Simulation summary

r2SCAN+D3(BJ)-ATM predicts that LaGaOSeS in P21/m has a cell volume per atom of 19.3 A^3/atom. PET-MAD-S 1.6 (machine-learned potential) gives Ta3MoC4 in Pmmm a cell volume per atom of 10.9 A^3/atom. HSE06 hybrid DFT predicts that LuY2LaO6 in P3m1 has a cell volume per atom of 14.0 A^3/atom. PET-MAD-S 1.6 (machine-learned potential) predicts that CdBeSeTe in Pmm2 ((100) biaxial strain, ε = +1%) has a cell volume per atom of 25.7 A^3/atom. DFT (PBEsol) gives Nb3Ti3Si4 in Amm2 a cell volume per atom of 15.2 A^3/atom. DFT (PBEsol) gives IrVHf2O8 in Cmm2 a cell volume per atom of 11.2 A^3/atom. PET-MAD-S 1.6 (machine-learned potential) predicts that InAl5P4Bi2 in P3m1 has a cell volume per atom of 24.6 A^3/atom. r2SCAN meta-GGA gives GaB3AsBi3 in Cm a cell volume per atom of 21.1 A^3/atom. HISS predicts that WNb2TiP4 in Pmm2 has a cell volume per atom of 14.9 A^3/atom. BEEF-vdW predicts that Ta2Co in I4/mcm has a cell volume per atom of 15.6 A^3/atom. In experiments on Ta2Co (I4/mcm), the volume is 15.49 Å³/atom (diffraction). HISS gives RhIrHfMg in F-43m a cell volume per atom of 15.7 A^3/atom. r2SCAN+D3(BJ) predicts that GaBr2I in P-1 (at 8 GPa) has a cell volume per atom of 26.0 A^3/atom. r2SCAN meta-GGA gives Mg2ZnO3 in I4/mmm (+0.8% uniaxial strain along [001]) a cell volume per atom of 9.5 A^3/atom. DFT (PBEsol) gives NiK2Cl4 in P4/mmm a cell volume per atom of 27.8 A^3/atom. vdW-DF-C09 predicts that Cu3O in P-31m (external pressure of 3 GPa) has a cell volume per atom of 10.5 A^3/atom. HSE06 hybrid DFT gives Pt3Ti in I4/mmm a cell volume per atom of 15.0 A^3/atom. In the lab, Pt3Ti (P-3m1) shows a volume of 14.61 Å³/atom (diffraction). DFT (PBEsol) gives PdAg in C2/m a cell volume per atom of 15.5 A^3/atom. PET-OMat-S (machine-learned potential) gives VSb2 (vanadium diantimonide) in I4/mcm ((110) biaxial strain, ε = -3%) a cell volume per atom of 19.5 A^3/atom. In experiments on unstrained VSb2 (I4/mcm), the volume is 20.18 Å³/atom (293 K, diffraction). PET-OMat-S (machine-learned potential) gives CuAu2SbSe4 in I-4 a cell volume per atom of 26.3 A^3/atom. HISS+SOC predicts that Zn2Cd2SSe3 in R3m has a cell volume per atom of 24.7 A^3/atom. PET-OMat-S (machine-learned potential) predicts that AlRhMo in I4mm has a cell volume per atom of 14.4 A^3/atom. DFT (PBEsol) gives SnGeSeTe in P4mm (external pressure of 4.5 GPa) a cell volume per atom of 24.9 A^3/atom. r2SCAN meta-GGA predicts that Ga2Cr in P6/mmm has a cell volume per atom of 15.5 A^3/atom. rigid-ion Morse (force field) predicts that ZrTiBa2O6 in Amm2 (remark: doubtful) has a cell volume per atom of 13.9 A^3/atom. optB88-vdW predicts that β-MgAgSb in P4/nmm (+1.5% biaxial strain in the (100) plane) has a cell volume per atom of 22.9 A^3/atom. Experiment gives unstrained MgAgSb (I-4c2) a volume of 22.27 Å³/atom (diffraction). DFT-LDA predicts that TiAg2Rb2Se4 in C222 has a cell volume per atom of 26.2 A^3/atom. optB88-vdW predicts that Zn2LaInSi in I4mm has a cell volume per atom of 21.2 A^3/atom. HSE06 hybrid DFT gives VB2 (vanadium diboride) in R-3m a cell volume per atom of 8.1 A^3/atom. In the lab, VB2 (P6/mmm) shows a volume of 7.82 Å³/atom (diffraction). HSE06 hybrid DFT predicts that Au2RbSbSe4 in I222 (external pressure of 1.5 GPa) has a cell volume per atom of 30.4 A^3/atom. PET-OMAD-S (machine-learned potential) gives GaZnCa in P63/mmc a cell volume per atom of 20.4 A^3/atom. OFR2 predicts that BaS3 (barium trisulfide) in Aea2 (+1.2% uniaxial strain parallel to [010]) has a cell volume per atom of 27.3 A^3/atom. Experimentally, unstrained BaS3 (P21212) has a volume of 24.16 Å³/atom (diffraction). HSE06 hybrid DFT predicts that AlInHgTe4 in I-4 has a cell volume per atom of 34.8 A^3/atom.